Simulation summary

hexagonal GaCdMn₄C₂ (P-6m2), keeping the Mn₄ZnGaC₂ lattice by SCAN → density of states within about 0.2 eV of the Fermi energy 0.347 states/eV per atom, spin polarization P close to the Fermi level -37.13 %, maximum site-projected spin moment 2.689 Bohr magnetons
hexagonal CrW₄TaN₆ (P-6m2) by PBEsol → density of states within about 0.4 eV of the Fermi energy 0.574 states/eV per atom, spin polarization P close to the Fermi level 8.50 %, maximum site-projected spin moment 0.481 Bohr magnetons
hexagonal Mo₂TaTe₆ (P-6m2) by rev-vdW-DF2 → formation energy per atom -0.25 eV per atom
hcp copper by PBEsol → V/N 11.4 Å^3/atom [lab value: Cu (Fm-3m): volume 11.49 Å³/atom (180 K, diffraction)]